{"formula": "TlBiF4", "sg": "R-3m", "xc": "WC", "calculated minimum direct band gap [eV]": 3.778}
{"formula": "HP-Bi2O3", "case": "under biaxial strain of +0.8% in the (0001) plane", "lab value": "unstrained Bi2O3 (β, tetragonal, P-421c): band gap = 2.58 eV", "xc": "GW (G0W0@r2SCAN)", "calculated minimum direct band gap [eV]": 2.465}
{"formula": "BaHN", "sg": "Pnma", "xc": "revM06", "calculated minimum direct band gap [eV]": 3.908}
{"formula": "Cu2Cs2Cl2IBr", "sg": "No. 38", "case": "ε_[001] = +3%, uniaxial", "xc": "DFT-HSE06", "calculated minimum direct band gap [eV]": 3.256, "strain energy Es [meV atom⁻¹]": 1.244, "axial stress under uniaxial loading (tensile positive) [GPa]": 0.400}
{"formula": "W2Mo2Te5Se3", "sg": "Pm", "xc": "r2SCAN+rVV10", "calculated minimum direct band gap [eV]": 1.018}
{"formula": "TlNa2PSe4", "sg": "No. 121", "xc": "DFT-HSE06", "calculated minimum direct band gap [eV]": 2.819}
{"formula": "rutile HfO2", "case": "under biaxial strain of -1% in the (001) plane", "lab value": "unstrained HfO2 (phase not stated): smallest direct gap = 5.9 eV", "xc": "DFT-HSE06", "calculated minimum direct band gap [eV]": 5.699}
{"formula": "AgAlS2", "sg": "C2/c", "lab value": "AgAlS2 (chalcopyrite, I-42d): band gap = 3.13 eV", "xc": "DD-RSH-CAM", "calculated minimum direct band gap [eV]": 3.960}
{"formula": "SnSrK2Te4", "sg": "No. 121", "case": "ε_[100] = +0.75%, uniaxial", "xc": "HISS+SOC", "calculated minimum direct band gap [eV]": 1.908}
{"formula": "BSiAsN4", "sg": "No. 146", "xc": "DD-RSH-CAM", "calculated minimum direct band gap [eV]": 7.092}
{"formula": "TiAg4Te4", "sg": "No. 121", "xc": "DFT-HSE06", "calculated minimum direct band gap [eV]": 1.860, "mh* (harmonic average over directions) [m_0]": 0.880, "VRH shear modulus G [GPa]": 12.80, "modulus of elasticity (Hill average) [GPa]": 34.17, "elastic stiffness coefficient c11 [GPa]": 50.28, "elastic stiffness coefficient c12 [GPa]": 26.48}
{"formula": "tetragonal HfSrO3", "case": "(110) plane strained biaxially by +1.5%, remaining dimensions unchanged", "lab value": "HfSrO3 (Pnma): band gap = 6.1 eV (film, spectroscopic ellipsometry)", "xc": "DFT-HSE06", "calculated minimum direct band gap [eV]": 5.548}
{"formula": "Al4Se3S3", "sg": "No. 8", "case": "ε_[001] = -0.5%, uniaxial", "xc": "revPBE0", "calculated minimum direct band gap [eV]": 3.204}
{"formula": "Li2RbCsBrCl3", "sg": "No. 8", "xc": "DFT-HSE06", "calculated minimum direct band gap [eV]": 5.750}
{"formula": "GaAsSSe3", "sg": "No. 1", "xc": "DFT-HSE06", "calculated minimum direct band gap [eV]": 2.292}
{"formula": "MgSbO3", "sg": "R-3", "xc": "DFT-r2SCAN", "calculated minimum direct band gap [eV]": 2.607}
{"formula": "Hg2Cd3Se3Te2", "sg": "No. 8", "xc": "HISS+SOC", "calculated minimum direct band gap [eV]": 0.679}
{"formula": "CdZnSn2Sb4", "sg": "I-4", "xc": "DFT-HSE06", "calculated minimum direct band gap [eV]": 0.280}
{"formula": "Cu4K4SeS3", "sg": "No. 44", "case": "(010) plane strained biaxially by +2.4%, remaining dimensions unchanged", "xc": "DFT-HSE06", "calculated minimum direct band gap [eV]": 1.398, "strain energy Es [meV atom⁻¹]": 10.53, "mean biaxial stress (tension positive) [GPa]": 2.925}
{"formula": "RhYLi2O4", "sg": "No. 10", "xc": "DFT-HSE06", "calculated minimum direct band gap [eV]": 3.076}
{"formula": "TlHGeF6", "sg": "P1", "xc": "TM", "calculated minimum direct band gap [eV]": 5.016}
{"formula": "Sn3Ti2C5", "sg": "No. 160", "xc": "DFT-HSE06", "calculated minimum direct band gap [eV]": 2.390}
{"formula": "B6AsP3Sb2", "sg": "P1", "xc": "DFT-PBEsol", "calculated minimum direct band gap [eV]": 0.875}
{"formula": "AgYCaSe3", "sg": "No. 63", "xc": "optB88-vdW", "calculated minimum direct band gap [eV]": 1.571}